crystal	symmetry	case	functional	remark	result	observed
Sb3SeS	Cmcm	-	r²SCAN+D3(BJ)	-	cell volume per atom 27 Å³/atom	-
double perovskite YBa2SbO6	Fm-3m	+6.75% shear, axes [110] and [001]	r²SCAN0	-	calculated band gap Eg 6.9 eV	-
Mn4FeCoAl6	Amm2	-	PET-OMat-S (machine-learned potential)	-	cell volume per atom 12 Å³/atom	-
AlNi6Cr	P4/mmm	fixed CrNi6Sn cell	r²SCAN	-	magnetic moment per atom 0.4 μB/atom	-
ZnCu2GeS4	Ama2	-	LDA	doubtful: it includes the strain energy of another functional's geometry	configurational energy (I-42m ordering taken as zero) 5.438 meV atom⁻¹	-
BeNaKGeCl6	R3	under biaxial strain of +2% in the (0001) plane	DD-r²SCANH	-	calculated band gap Eg 7.1 eV	-
Y2Co2O5	P42/m	-	PBEsol	-	mean density of states in a window of roughly ±0.4 eV centred on EF 0.509 states/eV per atom; degree of spin polarisation around EF -88.38 %; isotropic shear modulus μ (Hill approximation) 65.48 GPa; Hill-averaged Young's modulus 174.3 GPa; stiffness matrix element C11 270.8 GPa; stiffness matrix element C12 124.4 GPa	-
C4H12F4O2Se2Sn2	P-1	-	r²SCAN+D3(BJ)	-	cell volume per atom 12 Å³/atom	-
BaNb2O6	Pmma	-1.6% biaxial strain in the (010) plane	r²SCAN	-	calculated band gap Eg 2.4 eV	unstrained BaNb2O6 (C2221): band gap 3.84 eV (powder, diffuse reflectance)
Nb5Se2	I4/mmm	fixed Nb5Te2 cell	rev-vdW-DF2	-	mean density of states in a window of roughly ±0.2 eV centred on EF 0.890 states/eV per atom	-
AlNi2RuC	P4/mmm	-	PBEsol+DMFT	-	calculated band gap Eg 0.0 eV	-
Mn2Ge	P63/mmc	AFM, alternating (11-20) planes	BEEF-vdW	-	cell volume per atom 13 Å³/atom	-
W2V2S5Te3	P3m1	-	rev-vdW-DF2	-	magnetic moment per atom 0.1 μB/atom	-
Sn4SSeTe2	P4/mmm	-	r²SCAN	-	formation energy from the elements -0.3 eV atom⁻¹	-
AlGa2NAs2	P3m1	-	SevenNet-0 (machine-learned potential)	-	stiffness matrix element C44 25.79 GPa; Poisson's ratio from the Hill-averaged bulk and shear moduli 0.371; hardness (Vickers, empirical estimate) 2.862 GPa; longitudinal wave speed cL in a polycrystal 4.462 km/s; polycrystalline shear wave velocity 2.018 km/s; Debye temperature from elastic constants 251.1 K	-
Al5InAs4Sb2	P3m1	-	SCAN	doubtful: it includes the strain energy of another functional's geometry	formation energy from the elements -0.4 eV atom⁻¹	-
CTe2	Pa-3	-	r²SCAN+D3(BJ)	-	conduction-band effective mass 1.87 mₑ	-
Sn3Hf3S2Se10	Cm	-	rev-vdW-DF2	-	formation energy from the elements -0.8 eV atom⁻¹	-
YLiCs2I6	Fm-3m	+2% [110] uniaxial strain	PBEsol	-	cell volume per atom 41 Å³/atom	-
CdSr2O2I2	C2/m	-	rVV10	-	isotropic shear modulus μ (Hill approximation) 15.93 GPa; Hill-averaged Young's modulus 41.90 GPa; Poisson's ratio from the Hill-averaged bulk and shear moduli 0.315; longitudinal wave speed cL in a polycrystal 3.372 km/s; polycrystalline shear wave velocity 1.753 km/s	-
AgSn2InTe4	P2/m	-	r²SCAN	-	lattice parameter a 7.523 Å; unit-cell parameter b 4.400 Å; unit-cell parameter c 7.575 Å; crystallographic density Dx 6.827 g/cc; mean nearest-neighbour distance 3.057 Å	-
S	P21/c	at a pressure of 4 GPa	B1WC	-	calculated Eg (direct) 3.108 eV	-
HfSSe	P63mc	+0.75% [1-100] uniaxial strain	rev-vdW-DF2	-	cell volume per atom 24 Å³/atom	-
NbSr4Sb3O14	Cm	under biaxial strain of -2% in the (001) plane	PBEsol	-	distance from O to its farthest first-shell neighbor 2.112 Å; strain along the (001) plane normal 1.357 %	-
Y2SrS4	P2/m	-	PET-OMAD-S (machine-learned potential)	-	isotropic shear modulus μ (Hill approximation) 30.79 GPa; Hill-averaged Young's modulus 76.55 GPa; Poisson's ratio from the Hill-averaged bulk and shear moduli 0.243; longitudinal wave speed cL in a polycrystal 5.041 km/s; polycrystalline shear wave velocity 2.937 km/s; Debye temperature from elastic constants 326.7 K	-
Ti2BiNaO6	P4mm	-	HISS	-	calculated Eg (direct) 5.196 eV; isotropic shear modulus μ (Hill approximation) 38.58 GPa; Hill-averaged Young's modulus 98.15 GPa; total energy with respect to the C2/c structure -41.10 meV atom⁻¹; Poisson's ratio from the Hill-averaged bulk and shear moduli 0.272; longitudinal wave speed cL in a polycrystal 4.686 km/s	Bi0.5Na0.5TiO3 (rhombohedral perovskite, R3c): band gap 3.3 eV
Bi6S2Te7	C2/m	-	MACE-MPA-0+D3(BJ) (machine-learned potential)	-	isotropic shear modulus μ (Hill approximation) 16.64 GPa; Hill-averaged Young's modulus 43.33 GPa; Poisson's ratio from the Hill-averaged bulk and shear moduli 0.302	-
AlCuAgPt	Pmmm	+0.75% shear, axes [010] and [100]	rev-vdW-DF2	-	mean density of states in a window of roughly ±0.2 eV centred on EF 0.376 states/eV per atom; mean magnitude of the group velocity on the Fermi surface 7.057 10⁵ m/s; strain energy Es 0.234 meV atom⁻¹; shear stress 0.681 GPa	-
YbRbO2	R-3m	-	HSE06	doubtful	hole conductivity effective mass (directional harmonic mean) 0.959 mₑ	-
C4H7BrINS2	Cc	-4.5% [100] uniaxial strain	rVV10	doubtful	conduction-band effective mass 9.06 mₑ	-
Na6Fe2O5	Cm	-	HSE06	-	magnetic moment per atom 0.0 μB/atom	-
PbMg2Cl6	P-31m	under biaxial strain of +3% in the (0001) plane	TASK	-	calculated band gap Eg 5.8 eV	-